Computed values

Task: estimate the r2SCAN+rVV10 result for rock-salt RbBr (Fm-3m).
Answer: compression modulus 16 GPa
As measured, RbBr (Fm-3m) has a bulk modulus of 13.8 GPa.

Task: estimate the r2SCAN+U result for Ca2Fe2O5 (Pmm2).
Answer: crystal density 4.14 g cm⁻³ and energy above the lowest-energy combination of other phases 87 meV atom⁻¹
In experiments on Ca2Fe2O5 (orthorhombic, Pnma), the density is 4026 kg/m³ (X-ray density).

Task: estimate the DFT (PBE) result for Sc<sub>2</sub>Ti<sub>4</sub>Cu<sub>3</sub> (I4/mmm).
Answer: crystal density 5.19 g cm⁻³, energy above the lowest-energy combination of other phases 56 meV atom⁻¹, energy of cohesion 4.55 eV/atom and N(E<sub>F</sub>) 0.96 per eV per atom

Task: estimate the PBEsol+DMFT at 600 K with a fixed double counting, paramagnetic result for Fe2IrSi (F-43m) (double counting: fixed, kelvin: 600).
Answer: band gap of the paramagnetic state from DMFT 0.0 eV, largest long-lived local moment along one axis in paramagnetic DMFT 2.6 μB and largest instantaneous local magnetic moment along one axis from DMFT 2.76 μB

Task: estimate the DFT (r2SCAN) result for Ca<sub>2</sub>Pt<sub>6</sub>B<sub>3</sub> (P-6m2).
Answer: magnetic moment 0.0 μB per atom

Task: estimate the hybrid DFT (HSE06) result for ordered Cs<sub>0.5</sub>Li<sub>0.5</sub>Br (P4/nmm).
Answer: volume per atom 34 Å^3/atom

Q: What does an optimally tuned hybrid give for double perovskite K<sub>2</sub>LiScF<sub>6</sub>?
A: The calculated energy gap is 12.9 eV.

Task: estimate the DFT (PBE) result for MgBeCl<sub>4</sub> (I-4).
Answer: formation enthalpy -1.6 eV/atom

Task: estimate the DFT (r2SCAN) result for LuSbO4 (P2/c).
Answer: volume per atom 12 Å^3/atom

Task: estimate the DFT (PBE) result for LiMnSb (P4/nmm).
Answer: crystal density 5.16 g cm⁻³, energy above the lowest-energy combination of other phases 2 meV atom⁻¹ and energy of cohesion 3.03 eV/atom

Task: estimate the the RPA on formation and cohesion (on PBEsol's orbitals) result for SrSn (Cmcm).
Answer: RPA atomization energy per atom 3.04 eV/atom

Q: What does the RPA on the volume (on PBEsol's orbitals) give for LiAlC (Pnma)?
A: The RPA atomic volume is 10.14 Å^3/atom.

Task: estimate the r2SCAN+rVV10, harmonic result for BrF5 (I4).
Answer: r2SCAN wavenumber of the lowest Γ-point optical phonon (negative when imaginary) 87 cm^-1, max. phonon frequency at q = 0 (r2SCAN, without NAC) 644 cm^-1, DFT (r2SCAN) frequency of the lowest-lying period-doubling lattice mode (imaginary taken as negative) 19 cm^-1, largest imaginary phonon frequency (r2SCAN, given as negative, 0 if none) 0 cm^-1, phonon cutoff frequency from r2SCAN 690 cm^-1 and ⟨ω<sub>ph</sub>⟩ (r2SCAN) 306 cm^-1

Q: What does DFT (PBEsol) give for KBaCu<sub>4</sub>O<sub>4</sub> (I-4m2) (remark: the magnetic order is undecided)?
A: The maximum on-site magnetic moment is 0.15 μB, the μ_0M_s is 0.07 T, the absolute value of the spin polarization at E<sub>F</sub> is 60 % and the FM stabilisation energy against the most favourable competing order is 4 meV per magnetic atom.

Q: What does DFT (r2SCAN) give for Cs2KScF6 (Fm-3m)?
A: The volume per atom is 19 Å^3/atom.

Task: estimate the DFT (PBE) result for La3Y4Pd3 (P63mc).
Answer: crystal density 6.27 g cm⁻³, energy above the lowest-energy combination of other phases 15 meV atom⁻¹, energy of cohesion 4.60 eV/atom and N(E<sub>F</sub>) 1.69 per eV per atom